DFT results

Calculations on cesium strontium iodide (Pm$\bar{3}$m) with PET-OMat-S (machine-learned potential) (remark: without LO-TO splitting) yield a highest-frequency Γ mode without LO–TO splitting of 129 1/cm.
Measurements on CdS (F-43m) find a highest zone-centre phonon of 246 cm⁻¹ (film, 4.1 nm, 100 K, in situ resonant Raman). With PBE+D3, we obtain for wurtzite cadmium(II) sulfide (P6$_3$mc) (sheared by +6.75% between the [0001] and [1$\bar{1}$00] axes) (remark: without LO-TO splitting) a highest-frequency Γ mode without LO–TO splitting of 290 1/cm.